{"compound": "Ca₂Pd₂Ge", "space_group": "C2/c", "system": "(100) face, 9.4 Å film", "method": "DFT-r2SCAN", "N(E) within ~0.2 eV of E_F [states/eV per atom]": 0.425}
{"compound": "TaAsTe", "space_group": "Immm", "system": "(100) face, 7.1 Å film", "method": "DFT-r2SCAN", "mean NN distance [Å]": 2.646, "film thickness (nucleus to nucleus) [Å]": 6.177, "shortest nearest-neighbor distance [Å]": 2.358}
{"compound": "BaMgAsF", "space_group": "P4/nmm", "system": "(100) face, 8.7 Å film", "method": "GW (G0W0@r2SCAN)", "computed E_g^dir [eV]": 2.827}
{"compound": "ilmenite NiTiO₃", "space_group": "R-3", "system": "Sn_{Ni} center, 25% Sn", "method": "PBEsol+DMFT", "remark": "not the ground state", "largest paramagnetic-state d-shell local moment at long times [μ_B]": 1.876, "max. d-shell μ_inst [μ_B]": 1.917}
{"compound": "Ta₃W₂Mo", "space_group": "Cmmm", "system": "(010) face, 6.8 Å film", "method": "DFT-HSE06", "remark": "doubtful: it includes the strain energy of another functional's geometry", "surface energy γ [J m-2]": 3.21}
{"compound": "InSnSb₂", "space_group": "R-3m", "method": "DFT-r2SCAN", "cell length a [Å]": 4.326, "c-axis lattice parameter [Å]": 21.14}
{"compound": "MgMnHfSe₄", "space_group": "Imma", "system": "Bi_{Mn} center, 1 in 4", "method": "DFT-HSE06", "remark": "doubtful: it includes the strain energy of another functional's geometry", "substitutional energy [eV]": 2.13}
{"compound": "hexagonal Mn₃Ge", "method": "DFT-PBEsol", "formation energy per atom [eV per atom]": -0.09}
{"compound": "USbSe", "space_group": "P4/nmm", "system": "(100) face, 6.1 Å film", "method": "MACE-MPA-0 (machine-learned potential)", "surface energy γ [J m-2]": 0.82}
{"compound": "BeZnTe₂", "space_group": "Pna2₁", "system": "(010) face, 4.1 Å film", "method": "DFT-r2SCAN", "VBM depth below vacuum [eV]": 6.02}
{"compound": "CuInS₂", "space_group": "R3m", "system": "N_{S} center (next to 1 Cu and 3 In), 1 in 14", "method": "DFT-PBEsol", "computed HOMO-LUMO gap [eV]": 0.000}
{"compound": "Y₂ZnGa₃", "space_group": "P3m1", "system": "(11-20) face, 8.7 Å film", "method": "DFT-r2SCAN", "surface energy γ [J m-2]": 1.31}
{"compound": "Zr3GaN", "space_group": "Cmcm", "system": "O substituting for N, 1 in 6", "method": "DFT-r2SCAN", "substitutional energy [eV]": -1.65}
{"compound": "LuVO₄", "space_group": "C2/c", "system": "Sb_{V} center, 1 in 4", "method": "DFT-HSE06", "cell length a [Å]": 5.026, "c-axis lattice parameter [Å]": 11.02, "average bond length at the dopant site (4 nearest neighbors) [Å]": 1.871, "relative change in volume per atom [%]": 2.027}
{"compound": "Ni₆AgS₈", "space_group": "R-3", "system": "Se_{S} center (next to 1 Ag and 3 Ni), 1 in 16", "method": "DFT-PBEsol", "N(E) within ~0.4 eV of E_F [states/eV per atom]": 0.573}
{"compound": "VRu₃Ge₂", "space_group": "P4/mmm", "method": "DFT-r2SCAN", "N(E) within ~0.2 eV of E_F [states/eV per atom]": 0.350, "spin polarisation near the Fermi level [%]": 63.16, "largest on-site spin moment [μ_B]": 1.091}
{"compound": "Fe3Sn", "space_group": "Pm-3m", "method": "DFT (LDA)", "magnetic moment per atom [Bohr magnetons per atom]": 1.62, "experimental value": "Fe3Sn (P63/mmc): saturation moment per atom 1.7 μB (single crystal, 2 K, SQUID magnetometry)"}
{"compound": "Zr3Ta2AlC2", "space_group": "P3m1", "system": "(11-20) surface, 4.7 Å film", "method": "DFT-r2SCAN", "work function φ [eV]": 3.51}
{"compound": "Pt2Al", "space_group": "Pnma", "system": "Ga substituting for Pt (site 1 of 2), 1 in 16", "method": "DFT-r2SCAN", "substitutional energy [eV]": 0.29}
{"compound": "SrPtGa₆", "space_group": "P4/mmm", "system": "Ga_{Pt}⁰ center, 32-atom cell", "method": "r2SCAN+SOC", "remark": "doubtful", "N(E) within ~0.4 eV of E_F [states/eV per atom]": 0.243}
{"compound": "Sr₂Zn₂Sb₂O", "space_group": "P6₃/mmc", "system": "Srᵢ⁰ center, 42-atom cell, from the pure elements", "method": "DFT-r2SCAN", "remark": "doubtful", "formation energy E_f [eV]": 2.15}
{"compound": "AgInSeTe", "space_group": "R3m", "system": "(11-20) face, 8.9 Å film", "method": "DFT-r2SCAN", "VBM depth below vacuum [eV]": 5.32}
{"compound": "LiCu2TaSe4", "space_group": "P-42m", "method": "DFT-PBEsol", "computed max. energy gap near E_F [eV]": 1.500, "computed HOMO-LUMO gap [eV]": 1.500}
{"compound": "CrZn₄", "space_group": "I4/m", "system": "(110) face, 4.2 Å film", "method": "DFT-PBEsol", "magnetic moment per atom [Bohr magnetons per atom]": 0.55}
{"compound": "TaNbO₅", "space_group": "C2", "method": "DFT-HSE06", "cell length a [Å]": 12.78, "unit cell dimension b [Å]": 4.879, "c-axis lattice parameter [Å]": 5.553}
{"compound": "PrCu9Cd2", "space_group": "P4/mbm", "system": "(100) surface, 8.3 Å film", "method": "vdW-DF2", "computed E_g [eV]": 0.00}
{"compound": "SrMg2Ag4", "space_group": "I4/mmm", "system": "(100) surface, 7.2 Å film", "method": "r2SCAN+SOC", "remark": "doubtful", "N(E) within ~0.2 eV of E_F [states/eV per atom]": 0.444}
{"compound": "Fe₄Pt", "space_group": "I4/m", "method": "DFT-HSE06", "remark": "doubtful: it includes the strain energy of another functional's geometry", "formation energy per atom [eV per atom]": -0.27}
{"compound": "TiPtAl₅", "space_group": "P4/mmm", "system": "Va_{Al}⁰ center (12-fold site), 28-atom cell", "method": "DFT-r2SCAN", "average outward relaxation of the first-neighbor shell around the defect [Å]": -0.041, "largest displacement of a host atom [Å]": 0.155}
{"compound": "Mg₂Ga", "space_group": "P6₃/mmc", "system": "Li_{Mg} center, 1 in 36", "method": "MS0", "N(E) within ~0.4 eV of E_F [states/eV per atom]": 0.401}
{"compound": "NbTe₄", "space_group": "C2/c", "system": "Hf_{Nb} center, 1 in 6", "method": "DFT-PBEsol", "substitutional energy [eV]": -1.04}
{"compound": "BeZn₄S₅", "space_group": "R3m", "system": "(11-20) face, 3.7 Å film", "method": "DFT-HSE06", "conduction band minimum below the vacuum level [eV]": 2.74}